formula, symmetry, system, functional, remark, result, experimental value
C49 titanium disilicide(001) surface, -, 5.4 Å film, PBEsol, -, electron work function 4.36 eV, TiSi2 (Fddd): work function = 3.95 eV
NiCu, Pm-3m, -, PBE, -, average band velocity magnitude at EF 2.062 10⁵ m/s; largest local spin magnetic moment μ_spin 0.204 μB, -
stishovite (silica), -, "(001)-oriented surface, 4.0 Å film", HSE06, -, calculated minimum direct energy gap 4.154 eV, "bulk SiO2 (P42/mnm): optical gap = 8.75 eV (single crystal, 290 K, optical absorption threshold)"
gold (Au), I4/mmm, "(100)-oriented surface, 8.5 Å film", RPBE, -, electron work function 4.75 eV, "Au (fcc, Fm-3m): work function = 5.22 eV (single crystal, (100) face)"
MoGeSi, Cmcm, "(001) surface, 4.6 Å film", PBE, -, electron work function 4.32 eV, -
Nb3Sb, P42/mmc, "Ti substituting for Nb (site 2 of 2), under -1.6% of biaxial strain in the (001) plane, 16.7% Ti", PBE, doubtful, average DOS within approximately ±0.4 eV of the Fermi level 0.792 states/eV per atom, -
HfZrTi2O8, Cmm2, "P substituting for O (site 2 of 4), 6.25% P", PBEsol, -, lattice constant a 6.578 angstrom; unit cell dimension b 7.331 angstrom; c-axis lattice parameter 6.229 angstrom; avg. dopant–NN distance (3 neighbors) 2.449 angstrom; relative change in volume per atom 9.322 %, -
CoNiAl2, Fm-3m, "Pd substituting for Co, 1 in 8", optB86b-vdW, -, average DOS within approximately ±0.4 eV of the Fermi level 0.581 states/eV per atom; electron spin polarization in an energy window around EF -9.76 %; total spin magnetic moment of the cell 4.127 μB; largest local spin magnetic moment μ_spin 0.493 μB, -